Computed values

## Zr2Fe (space group I4/mcm)
PET-OMat-S (machine-learned potential) results
volume: 18.7 Å³/atom
measured: volume = 19.01 Å³/atom (diffraction)

## A15 V3Sn, Pb on the Sn site (Pb_{Sn}), x_Pb = 25%
LDA (VWN) results
remark: doubtful
density of states within about 0.4 eV of the Fermi level: 1.219 states/eV per atom

## Hf3Si3N8 (space group Imm2)
DFT (PBE) results
formation energy: -0.98 eV/atom

## Fe2Co5 (space group C2/m)
DFT (PBEsol) results
magnetic moment: 1.88 μB/atom

## YLuN2 (space group P4/mmm)
WC results
bulk modulus: 174 GPa

## vacancy-ordered double perovskite cesium hafnium chloride(110), 10.9 Å thick layer
HSE06@PBE results
electron affinity: 2.45 eV

## In5Al3P7As (space group Cm)
GFN1-xTB (tight binding) results
shear modulus (Hill average): 26.43 GPa
Young's modulus (Hill average): 70.23 GPa

## PtCuAl4 (space group I422), (100) surface, 9.2 Å film
DFT (PBE) results
mean distance to the nearest neighbour: 2.520 Å
distance between the film's outermost nuclei: 7.585 Å
shortest distance between two atoms: 2.482 Å

## Nb4As3N (space group C2)
r2SCAN meta-GGA results
density of states within about 0.4 eV of the Fermi level: 0.233 states/eV per atom

## Mg3S2Se (space group P3m1), Bi substituting for S (site 2 of 2), 1 in 8
PBE+D3(BJ) results
remark: doubtful: the moment doesn't fit the electron count, so bands are partly filled on this k-mesh
net spin moment of the cell: 0.777 μB
largest spin moment on one atom: 0.190 μB

## PtPdGeSi (space group Pmc21)
MACE-MPA-0 (machine-learned potential) results
formation energy: -0.52 eV/atom

## Sc2In2GaN5 (space group Cm), neutral In-on-Sc antisite (site 1 of 2), 30-atom cell, from the pure elements
DFT (PBEsol) results
formation energy: 4.46 eV

## GaInN2 (space group P3m1), neutral In vacancy defect (Vac_{In}), 36-atom simulation cell, with respect to the elemental phases
MACE-MPA-0+D3(BJ) (machine-learned potential) results
formation energy: 4.96 eV

## Zr3Co2Ni2Si5 (space group Pmm2), Ru substituting for Co (next to 6 Si and 2 Zr), 1 in 4
DFT (PBE) results
substitution energy: -0.05 eV

## FeVO4 (space group Cmcm)
r2SCAN meta-GGA results
remark: not the ground state
lattice constant a: 5.627 Å
lattice constant b: 8.251 Å
lattice constant c: 6.126 Å
density: 3.988 g/cm³
mean distance to the nearest neighbour: 1.755 Å
mean distance from V to its 4 nearest neighbours: 1.723 Å
measured: a = 5.628, b = 8.272, c = 6.112 Å (on the paper's own axes); FeVO4 (P-1): density = 3650 kg/m³, or 3.65 g/cm³

## Ge13Si3 (space group Cm), neutral Si vacancy defect (Vac_{Si}) (site 1 of 2), supercell of 32 atoms, under germanium-rich conditions
DFT (PBE) results
remark: doubtful
formation energy: 2.16 eV

## Pd2Pt2GeSi3 (space group Pm)
LAK results
density of states within about 0.4 eV of the Fermi level: 0.236 states/eV per atom

## hcp magnesium, substitutional Li (Li_{Mg}), 1-in-36 replacement
SevenNet-l3i5 (machine-learned potential) results
substitution energy: -0.09 eV

## antimony(III) telluride (space group R-3m), 2D form, 1 ML
DFT-LDA results
electron affinity: 4.44 eV

## MgZnO2 (space group P-4m2), Ag on the Mg site (Ag_{Mg}), 1-in-8 replacement
PBE+U results
net spin moment of the cell: 1 μB
largest spin moment on one atom: 0.309 μB

## rock-salt cesium chloride(110) (space group Fm-3m), 14.6 Å thick layer
HSE06 hybrid DFT results
theoretical band gap: 5.43 eV
measured: bulk CsCl (Pm-3m): band gap = 8.3 eV

## orthorhombic dimolybdenum carbide(010), 6.0 Å thick layer
DFT (PBE) results
work function: 3.82 eV
measured: Mo2C (phase not stated): work function = 4.74 eV

## NbSiC2(11-20) (space group R3m), 6.4 Å thick layer
DFT (PBEsol) results
remark: doubtful: the gap is so narrow that the bands may be crossed or inverted
theoretical band gap: 0.04 eV

## wurtzite gallium phosphide
DFT (PBE) results
volume: 20.8 Å³/atom
measured: GaP (F-43m): volume = 20.24 Å³/atom (diffraction)